Computed values

## TaMoN2 [No. 156], +0.5% strain applied along the [0001] axis
r2SCAN results
cell length a: 2.885 angstrom
lattice constant c: 11.59 angstrom
theoretical density: 12.12 g/cm3
nearest-neighbor distance averaged over all atoms: 2.187 angstrom
shortest Mo–X distance (X in the first shell): 2.144 angstrom
first-shell Mo bond distance (max.): 2.242 angstrom

## stishovite (SiO2) [P42/mnm]
PBEsol results
remark: doubtful: it includes the strain energy of another functional's geometry
ΔH_f: -2.72 eV per atom
measured: formation enthalpy = -874.4 kJ/mol (stishovite, 298 K)

## MgZnGe2O6 [No. 146]
PBEsol results
theoretical density: 5.570 g/cm3
nearest-neighbor distance averaged over all atoms: 1.903 angstrom
cell length a: 4.971 angstrom
lattice constant c: 13.83 angstrom
average Ge-site bond length (6 nearest neighbors): 1.913 angstrom

## Ga5AlSb6 [No. 8], [010]–[100] shear strain: +5.4%
PET-OMat-S+D3(BJ) (machine-learned potential) results
energy difference ΔE with respect to the unstrained lattice: 6.160 meV atom⁻¹
shear stress: 1.248 GPa

## YTaO4 [No. 115]
SevenNet-l3i5+D3(BJ) (machine-learned potential) results
ΔH_f: -3.08 eV per atom
measured: YTaO4 (M' monoclinic, P2/c): formation enthalpy = -2067 kJ/mol, or -3.571 eV/atom (powder, 298 K, oxide melt solution calorimetry with literature oxide enthalpies)

## CoNi2 [No. 164], [1-100]–[0001] shear strain: +2.25%
PBEsol results
magnetic moment per atom: 0.98 μB per atom

## ZrTiO4 [No. 65], [100]–[001] shear strain: +1.5%
PBE results
calculated bandgap energy: 2.09 eV
measured: unstrained ZrTiO4 (alloy, Pbcn): band gap = 3.65 eV (diffuse reflectance at room temperature)

## PdPtS2 [No. 160]
rev-vdW-DF2 results
electronic DOS in a window of about ±0.2 eV centered on the Fermi energy: 0.553 states/eV per atom
average v_F: 5.744 10⁵ m/s

## Mo4S7Se [No. 156], external pressure of 3 GPa
GFN1-xTB (tight binding) results
remark: doubtful: it relaxed to a cell whose proportions differ from the given one's by over 8%
CBM effective mass: 0.84 mₑ

## Ca3CrGaO6 [No. 167]
r2SCAN results
magnetic moment per atom: 0.00 μB per atom

## MnSe [No. 119], -3.6% equibiaxial strain in (110)
r2SCAN results
calculated bandgap energy: 2.05 eV
measured: unstrained MnSe (NaCl type, Fm-3m): band gap = 2.5 eV

## Ru2CuAl6 [No. 12], external pressure of 5 GPa
PBE results
electronic DOS in a window of about ±0.2 eV centered on the Fermi energy: 0.214 states/eV per atom

## SrCaTi2O6 [No. 65]
HSE03 results
calculated lowest direct bandgap: 3.439 eV

## GeSiAs2Cl2 [No. 5]
LDA results
ΔH_f: -0.16 eV per atom

## alpha-MoSi2 [I4/mmm], at 12 GPa
LDA results
mean atomic volume: 12.5 Å3/atom
measured: MoSi2 (I4/mmm) at ambient pressure: volume = 13.42 Å³/atom (diffraction)

## WFeB [No. 69]
r2SCAN results
magnetic moment per atom: 0.00 μB per atom

## WMoS2Te2 [No. 187], [11-20]–[0001] shear strain: +2.25%
r2SCAN+rVV10 results
remark: without LO-TO splitting
highest Γ-point phonon frequency: 413 cm^-1

## LuBiAl2O6 [No. 123], external pressure of 7.5 GPa
HSE06@PBE results
calculated bandgap energy: 4.48 eV

## VCoSi [F-43m], +1% uniaxial strain along [001]
AM05 results
calculated bandgap energy: 0.51 eV

## YMg3Si2 [No. 191], external pressure of 0.5 GPa
PBE results
calculated bandgap energy: 0.00 eV

## SiGe [No. 194]
PBE results
mean atomic volume: 18.3 Å3/atom

## MnC2O6 [No. 14], +2.4% equibiaxial strain in (001)
PBE+D3(BJ) results
magnetic moment per atom: 0.33 μB per atom

## MnS2 [No. 205], constrained to the MnSe2 lattice
PBEsol results
nearest-neighbor distance averaged over all atoms: 2.390 angstrom
average S-site bond length (4 nearest neighbors): 2.454 angstrom

## TaWN2 [P-6m2]
PBEsol results
mean atomic volume: 10.4 Å3/atom